Ba2Zn2O2SeTe (P3m1, No. 156) by PBEsol (remark: doubtful) -> low-frequency dielectric constant 12.3
AuSb (Pnma, No. 62) by PBEsol -> unit-cell parameter a 8.203 Å, lattice parameter b 3.816 Å, length of lattice vector c 5.581 Å
MoPd12Sn3 (P4/mmm, No. 123), Sb_{Sn} (site 1 of 2), 1 out of 6 by MS0 (remark: doubtful: it includes the strain energy of another functional's geometry) -> energy of substitution 0.60 eV
(100) Fr2TaOCl5 surface (I4mm, No. 107), 3.5 Å thick film by SOGGA -> ionization energy 6.23 eV
B7N5P2 (R3m), Te substituting for P (site 1 of 2), 16.7% Te by TASK -> average DOS within approximately ±0.4 eV of the Fermi level 0.074 states/eV per atom
SrFeO6I (P312), Te substituting for I, 1 in 6 by r²SCAN+rVV10 (remark: not the ground state) -> total magnetic moment per cell 29 μB, maximum spin magnetic moment on a single atom 4.049 μB
Pb3CdSSe3 (Cm), (010) surface, 6.3 Å film by HSE06 -> γ_surf 0.38 J/m^2
WMoS2Te2, V_{W}⁰ in a sheet, 36 atoms per supercell by HSE06 -> thickness d from the bottommost to the topmost atom 3.509 Å, mean outward relaxation of the nearest neighbours around the defect 0.012 Å, maximum host-atom displacement 0.260 Å
Ti2MoCo6Ni3 (R3m, No. 160), Ni_{Co}⁰ (next to 6 Co, 1 Mo, 2 Ni and 3 Ti), 36 atoms per supercell by PBEsol -> mean outward relaxation of the nearest neighbours around the defect 0.008 Å, maximum host-atom displacement 0.027 Å
W3MoS6Se2 (Imm2, No. 44) by GFN1-xTB (tight binding) (remark: doubtful: it relaxed to a cell whose proportions differ from the given one's by over 8%) -> calculated largest gap near EF 1.153 eV, calculated energy gap between occupied and unoccupied states 1.153 eV
Zr2VS4Te2 (Cm, No. 8) by GAM (remark: doubtful: it includes the strain energy of another functional's geometry) -> formation enthalpy -0.66 eV/atom
In2Ga3Al2N7 (Cm, No. 8), C_{N} (next to 3 Al and 1 Ga), 1 out of 21 by r²SCAN+D3(BJ)-ATM -> total magnetic moment per cell 1 μB, maximum spin magnetic moment on a single atom 0.445 μB
(100) PtNi3 surface (I4/mmm, No. 139), 7.2 Å thick film by PBEsol -> γ_surf 2.53 J/m^2
kesterite Cu2ZnSnS4, Rh_{Zn}, 1 out of 4 by SevenNet-0 (machine-learned potential) -> energy of substitution 0.98 eV
(111) Sc6Si2C surface (Fm-3m, No. 225), 15.0 Å thick film by r2SCAN -> workfunction 3.69 eV
Li2O (Pnma, No. 62) by M08-SO -> calculated largest gap near EF 10.18 eV, calculated energy gap between occupied and unoccupied states 10.18 eV; vs measured: Li2O (Fm-3m): band gap 8.0 eV